{"formula": "tetragonal Al4InSb5", "sg": "I-4", "case": "(100) surface plane, thickness t = 14.8 Å", "xc": "HSE06", "calculated lowest direct bandgap [eV]": 0.678}
{"formula": "SrAu2SiSe4", "sg": "I222", "case": "(010) surface, 15.4 Å film", "xc": "HSE06", "calculated lowest direct bandgap [eV]": 2.129}
{"formula": "tetragonal K2SCl4Br2", "sg": "I4/m", "xc": "HSE06", "calculated lowest direct bandgap [eV]": 2.948}
{"formula": "KTlI2", "sg": "R-3m", "xc": "HSE06", "calculated lowest direct bandgap [eV]": 3.817}
{"formula": "trigonal SnAgCsCl6", "sg": "P312", "xc": "LDA", "calculated lowest direct bandgap [eV]": 1.650}
{"formula": "orthorhombic Na2K3I5", "sg": "Immm", "case": "(010) surface plane, thickness t = 6.8 Å", "xc": "HSE06", "calculated lowest direct bandgap [eV]": 4.867}
{"formula": "trigonal Zn2SrF6", "sg": "P-31m", "case": "(11-20) surface plane, thickness t = 10.6 Å", "xc": "HSE06", "calculated lowest direct bandgap [eV]": 6.704}
{"formula": "monoclinic ZnCdS2", "sg": "Cm", "case": "(010) surface plane, thickness t = 5.9 Å", "xc": "PBEsol", "calculated lowest direct bandgap [eV]": 2.009}
{"formula": "monoclinic B3NPAs", "sg": "Cm", "case": "(010) surface plane, thickness t = 5.9 Å", "xc": "HSE06", "calculated lowest direct bandgap [eV]": 2.398}
{"formula": "tetragonal CaSr2BN3", "sg": "P4/mmm", "case": "(110) surface plane, thickness t = 13.0 Å", "xc": "r2SCAN+SOC", "calculated lowest direct bandgap [eV]": 1.270}
{"formula": "AuCuF6", "sg": "R-3", "case": "(11-20) surface, 10.6 Å film", "xc": "HSE06", "remark": "doubtful", "calculated lowest direct bandgap [eV]": 1.008}
{"formula": "trigonal Zn3CdSe2Te2", "sg": "P3m1", "case": "(11-20) surface plane, thickness t = 6.3 Å", "xc": "HISS", "calculated lowest direct bandgap [eV]": 3.087}
{"formula": "tetragonal Sn2BeMgAs4", "sg": "I-4", "case": "(100) surface plane, thickness t = 14.4 Å", "xc": "HSE06", "calculated lowest direct bandgap [eV]": 1.513}
{"formula": "Pt2SSe3", "sg": "Pm", "case": "sheet, 1 layer", "xc": "HSE06+D3", "calculated lowest direct bandgap [eV]": 2.092}
{"formula": "monoclinic HgKSe", "sg": "C2/m", "case": "(001) surface plane, thickness t = 7.2 Å", "xc": "WC", "calculated lowest direct bandgap [eV]": 1.137}
{"formula": "monoclinic ZnCd3S3Te", "sg": "Cm", "case": "(010) surface plane, thickness t = 8.3 Å", "xc": "HISS", "calculated lowest direct bandgap [eV]": 3.073}
{"formula": "orthorhombic Bi2Co2TaSc", "sg": "Pmn2_1", "case": "(100) surface plane, thickness t = 4.3 Å", "xc": "HISS+SOC", "calculated lowest direct bandgap [eV]": 0.821}
{"formula": "CdGeO3 perovskite", "sg": "Pnma", "case": "(001) surface plane, thickness t = 10.5 Å", "xc": "HSEsol+SOC", "calculated lowest direct bandgap [eV]": 2.702}
{"formula": "rhombohedral AlGa2B2As5", "sg": "R3m", "case": "(11-20) surface plane, thickness t = 3.7 Å", "xc": "GAM", "calculated lowest direct bandgap [eV]": 1.601}
{"formula": "monoclinic LiSO3F", "sg": "C2/m", "case": "nanosheet, 2L", "xc": "rVV10", "calculated lowest direct bandgap [eV]": 5.773}
{"formula": "orthorhombic ZnInScSe3", "sg": "Cmcm", "case": "(110) surface plane, thickness t = 11.2 Å", "xc": "HISS", "calculated lowest direct bandgap [eV]": 2.729}
{"formula": "orthorhombic Ag2SbS3", "sg": "Imm2", "case": "(100) surface plane, thickness t = 9.2 Å", "xc": "HSE06", "calculated lowest direct bandgap [eV]": 2.039}
{"formula": "RaF2", "sg": "Fm-3m", "xc": "r²SCAN", "calculated lowest direct bandgap [eV]": 6.778}
{"formula": "monoclinic Zn3MgO4", "sg": "P2_1/m", "xc": "HSE06", "calculated lowest direct bandgap [eV]": 3.454, "measured": "Mg0.25Zn0.75O (alloy, wurtzite, P63mc): band gap 3.8 eV (film, 300 K, optical absorption)"}
{"formula": "monoclinic BiSnCuTe3", "sg": "P2_1/m", "case": "(010) surface plane, thickness t = 8.5 Å", "xc": "PBEsol", "calculated lowest direct bandgap [eV]": 0.867}
{"formula": "Ge2Si3", "sg": "C2/c", "case": "(001) surface, 9.3 Å film, hydrogen-capped", "xc": "N12-SX", "calculated lowest direct bandgap [eV]": 2.639}
{"formula": "scheelite-type ReNaO4", "case": "(001) surface plane, thickness t = 8.7 Å", "xc": "HSE06@PBE", "calculated lowest direct bandgap [eV]": 5.229}
{"formula": "rhombohedral ZnMgSSe", "sg": "R3m", "xc": "HSE06@PBE", "calculated lowest direct bandgap [eV]": 2.946}
{"formula": "Ga5As3Sb2", "sg": "I-4m2", "case": "(100) surface, 4.1 Å film", "xc": "HSE06", "calculated lowest direct bandgap [eV]": 1.537, "measured": "GaAs0.6Sb0.4 (alloy, F-43m): band gap 0.95 eV (298 K, E0 transition; flash-evaporated films and bulk samples, optical measurement)"}
{"formula": "chalcopyrite CuBSe2", "xc": "LDA", "calculated lowest direct bandgap [eV]": 1.366}
{"formula": "Cd4HgS5", "sg": "Imm2", "xc": "TASK", "calculated lowest direct bandgap [eV]": 1.971}
{"formula": "BaZrF6", "sg": "Cmme", "case": "(110) surface, 12.6 Å film", "xc": "HSE03", "calculated lowest direct bandgap [eV]": 8.249}